Simulation summary

Within DFT-PBE, wurtzite AlN (space group P63mc) is found to have a volume of 10.6 Å^3/atom. Experiment gives it a volume of 10.43 Å³/atom (diffraction).
L12 LuAl$_{3}$ was studied in DFT-PBEsol, where its electrical resistivity at 300 K equals 7.4 micro-ohm cm.
rhombohedral KNbO3 (space group R3m) (at 4 GPa) was studied in DFT-PBEsol, where its CBM effective mass equals 0.55 m_0.
Within DFT (r2SCAN), calcite CaCO3 (space group R-3c) (+3% uniaxial strain along [0001], other dimensions held) is found to have a reciprocal of the direction-averaged inverse hole effective mass of 2.694 m_0.
NiRhAl2 (space group P4/mmm) was studied in DFT-PBE, where its ΔE$_{f}$ equals -0.81 eV per atom.
Ti2TaWN2 (space group P4mm) was studied in DFT-PBEsol, where its ΔE$_{f}$ equals -0.65 eV per atom.
Within DFT (r2SCAN), HfTiN$_{2}$ (space group R$\bar{3}$m) (remark: doubtful) is found to have a cell length c of 15.11 Å and an average nearest-neighbor distance at the 6-coordinate Hf site of 2.213 Å.
Within DFT (r2SCAN), stishovite (silica) (space group P4$_{2}$/mnm) (at 2 gigapascals) is found to have a theoretical bandgap energy of 6.60 eV. In the lab, SiO2 (P42/mnm) at ambient pressure shows an optical gap of 8.75 eV (single crystal, 290 K, optical absorption threshold).
Within DFT-PBEsol, zinc-blende copper(I) bromide (at 1 gigapascals) is found to have a volume of 21.5 Å^3/atom. As measured, CuBr (F-43m) at ambient pressure has a volume of 23.03 Å³/atom (diffraction).
BaAlSiH (space group P3m1) was studied in GW (G0W0 from LDA), where its theoretical bandgap energy equals 1.05 eV.
Within PBE+D3, InGaN2 (space group R-3m) (-3% biaxial strain in the (0001) plane) is found to have a volume of 10.7 Å^3/atom.
TiP-type zirconium monoarsenide (+1% (0001) biaxial strain) was studied in PET-MAD-S 1.6 (machine-learned potential), where its ΔE vs. the undeformed cell equals 1.646 meV per atom and its average in-plane stress (σ$_{xx}$ + σ$_{yy}$)/2 (tensile > 0) equals 1.299 GPa.
indium antimonide (InSb) (at 2 gigapascals) was studied in DFT-PBE, where its volume equals 34.4 Å^3/atom. When InSb (F-43m) at ambient pressure is measured, the volume is 34.12 Å³/atom (diffraction).
Within DFT-PBE, SrCd$_{2}$Sb$_{2}$ (space group P$\bar{3}$m1) (remark: doubtful) is found to have a DOS near E$_{F}$ (about ±0.2 eV) of 0.028 states/eV per atom.
LaMg$_{3}$ (space group Fm$\bar{3}$m) was studied in DFT (LDA), where its volume equals 25.4 Å^3/atom. As measured, it has a volume of 26.29 Å³/atom (diffraction).
Within DFT-PBEsol, lithium borocarbide (LiBC) (space group P6$_{3}$/mmc) (uniaxial strain ε = -0.5% along [1$\bar{1}$00]) is found to have a mean transverse normal strain of 0.034 %.